PET-MAD-S 1.6 (machine-learned potential) predicts that In2Ga2SbP3 (Fmm2, #42) has a vL (polycrystal) of 4.737 km/s, a S-wave velocity of the polycrystalline material of 2.675 km/s and a Debye temperature derived from elastic moduli of 303.5 K.
MACE-MPA-0 (machine-learned potential) gives CsBiO3 (Pm-3m, #221) a vL (polycrystal) of 4.005 km/s, a S-wave velocity of the polycrystalline material of 2.358 km/s and a Debye temperature derived from elastic moduli of 298.4 K.
GGA-PBEsol predicts that Zn4Te2SSe (Amm2, #38) has a vL (polycrystal) of 4.204 km/s, a S-wave velocity of the polycrystalline material of 2.236 km/s and a Debye temperature derived from elastic moduli of 257.1 K.
PET-OMat-S (machine-learned potential) predicts that face-centered cubic scandium has a vL (polycrystal) of 5.023 km/s, a S-wave velocity of the polycrystalline material of 2.600 km/s and a Debye temperature derived from elastic moduli of 297.7 K. As measured, Sc (P63/mmc) has a longitudinal speed of sound of 5.57 km/s (polycrystal, transducer transit time) and a transverse speed of sound of 3.07 km/s. As measured, Sc (phase not stated) has a Debye temperature of 360 K (low temperature limit).
GGA-PBEsol predicts that MgCd2ZnTe3Se (P1) has a vL (polycrystal) of 3.521 km/s, a S-wave velocity of the polycrystalline material of 1.729 km/s and a Debye temperature derived from elastic moduli of 184.8 K.
PET-MAD-S 1.6 (machine-learned potential) predicts that In10SbP3As6 (P1, #1) has a vL (polycrystal) of 4.116 km/s, a S-wave velocity of the polycrystalline material of 2.180 km/s and a Debye temperature derived from elastic moduli of 238.5 K.
EAM (force field) gives Au (gold) (Fm-3m, #225) a vL (polycrystal) of 3.253 km/s, a S-wave velocity of the polycrystalline material of 1.196 km/s and a Debye temperature derived from elastic moduli of 157.2 K. In the lab, it shows a longitudinal speed of sound of 3.24 km/s (approximate), a transverse speed of sound of 1.2 km/s (approximate) and a Debye temperature of 165 K (fcc).
GFN1-xTB (tight binding) gives Al5GaP2As4 (Cm, #8) a vL (polycrystal) of 5.511 km/s, a S-wave velocity of the polycrystalline material of 2.968 km/s and a Debye temperature derived from elastic moduli of 353.4 K.
SevenNet-0 (machine-learned potential) gives In2Al3GaN6 (P1) a vL (polycrystal) of 7.429 km/s, a S-wave velocity of the polycrystalline material of 4.084 km/s and a Debye temperature derived from elastic moduli of 586.4 K.
r2SCAN+D3(BJ) gives Sr4Se3S (Pm-3m, #221) a vL (polycrystal) of 4.594 km/s, a S-wave velocity of the polycrystalline material of 2.730 km/s and a Debye temperature derived from elastic moduli of 290.9 K.
GGA-PBE predicts that CoPdNi (P3m1, #156) has a vL (polycrystal) of 5.448 km/s, a S-wave velocity of the polycrystalline material of 2.872 km/s and a Debye temperature derived from elastic moduli of 410.9 K.
PET-OMat-S+D3(BJ) (machine-learned potential) gives Sn3SiC4 (P-43m, #215) a vL (polycrystal) of 6.746 km/s, a S-wave velocity of the polycrystalline material of 4.022 km/s and a Debye temperature derived from elastic moduli of 545.0 K.